compound & space group & case & functional & remark & result & experiment \\
\hline
C$_5$Si$_7$ & Cm & - & GGA-PBEsol & - & density 2.859 g cm⁻³; average distance from each atom to its closest neighbor 1.776 Å; lattice constant a 16.86 Å; lattice parameter b 2.939 Å; lattice constant c 6.478 Å; lattice parameter β (conventional cell) 111.7 deg & - \\
MnPt$_2$Co & P3m1 & - & GGA-PBEsol & not the ground state & density 15.38 g cm⁻³; average distance from each atom to its closest neighbor 2.536 Å; lattice constant a 2.714 Å; lattice constant c 8.529 Å; average distance from the Pt site to its 12 nearest neighbors 2.738 Å & - \\
PbZn$_4$SeTe$_4$ & R3m & - & r²SCAN & - & density 5.811 g cm⁻³; average distance from each atom to its closest neighbor 2.639 Å; lattice constant a 4.290 Å; lattice constant c 56.90 Å; average distance from the Zn site to its 4 nearest neighbors 2.617 Å & - \\
α-gallium sesquioxide & R$\bar{3}$c & - & LDA & - & density 6.574 g cm⁻³; average distance from each atom to its closest neighbor 1.916 Å; lattice constant a 4.961 Å; lattice constant c 13.33 Å; average distance from the Ga site to its 6 nearest neighbors 1.987 Å & density = 6.44 g/cm³ (α, X-ray density), a = 4.982, c = 13.439 Å (corundum) \\
SrSc2ZrO6 & Pmc21 & - & GGA-PBEsol & - & density 5.033 g cm⁻³; average distance from each atom to its closest neighbor 2.096 Å; lattice constant a 8.067 Å; lattice parameter b 5.332 Å; lattice constant c 5.595 Å; average distance from the Zr site to its 6 nearest neighbors 2.207 Å & - \\
SnSi3O8 & P2/m & - & GGA-PBE & - & density 5.035 g cm⁻³; average distance from each atom to its closest neighbor 1.828 Å; lattice constant a 4.352 Å; lattice parameter b 2.833 Å; lattice constant c 8.854 Å; lattice parameter β (conventional cell) 90.35 deg & - \\
columbium carbide (NbC) & F$\bar{4}$3m & - & GGA-PBEsol & - & density 6.306 g cm⁻³; average distance from each atom to its closest neighbor 2.078 Å; lattice constant a 4.799 Å; minimum distance from Nb to any other atom 2.078 Å & NbC (face-centred cubic, Fm-3m): density = 7.85 g/cm³ \\
ZrSnSi$_2$O$_8$ & Immm & - & GGA-PBEsol & - & density 5.382 g cm⁻³; average distance from each atom to its closest neighbor 1.845 Å; lattice constant a 5.887 Å; lattice parameter b 6.360 Å; lattice constant c 6.495 Å; average distance from the Zr site to its 6 nearest neighbors 2.060 Å & - \\
Pt4CoAl3 & P3m1 & - & GGA-PBEsol & - & density 13.45 g cm⁻³; average distance from each atom to its closest neighbor 2.533 Å; lattice constant a 2.845 Å; lattice constant c 16.21 Å; average distance from the Pt site to its 12 nearest neighbors 2.756 Å & - \\
HfZrTaO$_6$ & P$\bar{3}$m1 & P-3m1 order with 0% unlike pairs & GGA-PBE & - & density 9.338 g cm⁻³; average distance from each atom to its closest neighbor 2.173 Å; lattice constant a 3.614 Å; lattice constant c 17.18 Å & - \\
BaSrHfPbO6 & F-43m & - & GGA-PBEsol & - & density 8.020 g cm⁻³; average distance from each atom to its closest neighbor 2.236 Å; lattice constant a 8.365 Å; average distance from the Pb site to its 6 nearest neighbors 2.138 Å & - \\
rutile niobium(IV) oxide & - & - & LDA & - & density 6.044 g cm⁻³; average distance from each atom to its closest neighbor 1.998 Å; lattice constant a 4.887 Å; lattice constant c 2.874 Å; average distance from the Nb site to its 6 nearest neighbors 2.030 Å & density = 5.9 g/cm³ (rutile type), a = 4.84, c = 2.99 Å (rutile type, powder) \\
Sc$_4$YInN$_6$ & Pm & - & GGA-PBEsol & - & density 5.430 g cm⁻³; average distance from each atom to its closest neighbor 2.233 Å; lattice constant a 5.610 Å; lattice parameter b 3.234 Å; lattice constant c 7.880 Å; lattice parameter β (conventional cell) 90.17 deg & - \\
ZrMoNiSi$_2$ & I$\bar{4}$m2 & - & GGA-PBE & - & density 6.505 g cm⁻³; average distance from each atom to its closest neighbor 2.486 Å; lattice constant a 3.813 Å; lattice constant c 10.61 Å; average distance from the Mo site to its 4 nearest neighbors 2.418 Å & - \\
tetrataenite (FeNi) & - & - & GGA-PBE & - & density 8.426 g cm⁻³; average distance from each atom to its closest neighbor 2.510 Å; lattice constant a 2.510 Å; lattice constant c 3.583 Å; average distance from the Ni site to its 12 nearest neighbors 2.518 Å & a = 2.533, c = 3.582 Å (tetrataenite, tetraauricupride type, primitive tetragonal cell, Z=1); FeNi (tetrataenite, P4/mmm): density = 8.28 g/cm³ \\
YGa2N3 & C2/c & - & r²SCAN & - & density 6.564 g cm⁻³; average distance from each atom to its closest neighbor 2.090 Å; lattice constant a 5.356 Å; lattice parameter b 9.837 Å; lattice constant c 5.402 Å; lattice parameter β (conventional cell) 106.0 deg & - \\
ZrCrSb$_2$ & P$\bar{3}$m1 & - & GGA-PBEsol & not the ground state & density 7.322 g cm⁻³; average distance from each atom to its closest neighbor 2.746 Å; lattice constant a 3.978 Å; lattice constant c 6.400 Å; average distance from the Zr site to its 8 nearest neighbors 2.991 Å & - \\
In$_2$BN$_3$ & Cmc2$_1$ & - & GGA-PBEsol & - & density 6.898 g cm⁻³; average distance from each atom to its closest neighbor 1.779 Å; lattice constant a 9.727 Å; lattice parameter b 5.587 Å; lattice constant c 5.005 Å; average distance from the B site to its 4 nearest neighbors 1.611 Å & - \\
HfMoS$_4$ & P$\bar{6}$m2 & - & PBE+D3(BJ) & - & density 5.791 g cm⁻³; average distance from each atom to its closest neighbor 2.478 Å; lattice constant a 3.329 Å; lattice constant c 12.03 Å; average distance from the Hf site to its 6 nearest neighbors 2.513 Å & - \\
Ga6NP3Sb2 & P3m1 & - & r²SCAN & - & density 4.969 g cm⁻³; average distance from each atom to its closest neighbor 2.323 Å; lattice constant a 3.917 Å; lattice constant c 19.34 Å; average distance from the Ga site to its first coordination shell 2.415 Å & - \\
BaPbPI & Pmm2 & - & GGA-PBE & - & density 4.250 g cm⁻³; average distance from each atom to its closest neighbor 2.999 Å; lattice constant a 4.400 Å; lattice parameter b 5.255 Å; lattice constant c 8.488 Å; average distance from the P site to its 4 nearest neighbors 2.934 Å & - \\
InBAl2Sb4 & Pm & - & LDA & - & density 5.174 g cm⁻³; average distance from each atom to its closest neighbor 2.484 Å; lattice constant a 6.041 Å; lattice parameter b 4.189 Å; lattice constant c 8.454 Å; lattice parameter β (conventional cell) 90.09 deg & - \\
HgSiSb$_2$ & R3m & - & GGA-PBE & - & density 6.104 g cm⁻³; average distance from each atom to its closest neighbor 2.666 Å; lattice constant a 4.501 Å; lattice constant c 21.96 Å; average distance from the Hg site to its 4 nearest neighbors 2.786 Å & - \\
RbMgF3 & Pm-3m & - & LDA & - & density 4.381 g cm⁻³; average distance from each atom to its closest neighbor 2.157 Å; lattice constant a 3.983 Å; average distance from the Mg site to its 6 nearest neighbors 1.992 Å & - \\
W$_2$MoSe$_9$ & P$\bar{3}$m1 & - & r²SCAN & - & density 5.463 g cm⁻³; average distance from each atom to its closest neighbor 2.446 Å; lattice constant a 6.946 Å; lattice constant c 8.542 Å; average distance from the Se site to its 2 nearest neighbors 2.459 Å & - \\
Nb & Im-3m & - & GGA-PBE & - & density 8.517 g cm⁻³; average distance from each atom to its closest neighbor 2.866 Å; lattice constant a 3.309 Å; average distance from the Nb site to its 8 nearest neighbors 2.866 Å & density = 8.57 g/cm³ (bc cubic, 293 K), a = 3.301 Å (powder X-ray diffraction) \\
anti-Ruddlesden-Popper Ba$_4$Sb$_2$O & I4/mmm & - & GGA-PBE & - & density 5.131 g cm⁻³; average distance from each atom to its closest neighbor 3.052 Å; lattice constant a 5.329 Å; lattice constant c 18.43 Å; average distance from the Ba site to its first coordination shell 2.828 Å & a = 5.116, c = 17.946 Å (diffraction) \\
In2PAs & P-4m2 & - & GGA-PBEsol & - & density 5.210 g cm⁻³; average distance from each atom to its closest neighbor 2.582 Å; lattice constant a 4.233 Å; lattice constant c 11.94 Å; average distance from the In site to its 4 nearest neighbors 2.590 Å & - \\
indium metal (In) & Cmce & - & GGA-PBEsol & doubtful & density 6.729 g cm⁻³ & In (face-centred tetragonal, I4/mmm): density = 7.3 g/cm³ (293 K) \\
M-type yttrium orthotantalate & - & - & r²SCAN & - & density 7.513 g cm⁻³; average distance from each atom to its closest neighbor 1.965 Å; lattice constant a 6.997 Å; lattice parameter b 10.97 Å; lattice constant c 5.067 Å; lattice parameter β (conventional cell) 130.6 deg & b = 10.931 Å (powder X-ray diffraction, on the paper's own axes); YTaO4 (phase not stated): density = 7.5 g/cm³ (Nb-activated phosphor) \\
Li$_2$SnTeO$_6$ & R3 & - & GGA-PBE & - & density 5.497 g cm⁻³; average distance from each atom to its closest neighbor 1.972 Å; lattice constant a 5.198 Å; lattice constant c 13.79 Å; average distance from the Sn site to its 6 nearest neighbors 2.095 Å & - \\
Ni$_3$Pd & P$\bar{3}$m1 & - & GGA-PBEsol & - & density 10.07 g cm⁻³; average distance from each atom to its closest neighbor 2.482 Å; lattice constant a 2.563 Å; lattice constant c 32.76 Å; average distance from the Ni site to its 12 nearest neighbors 2.522 Å & - \\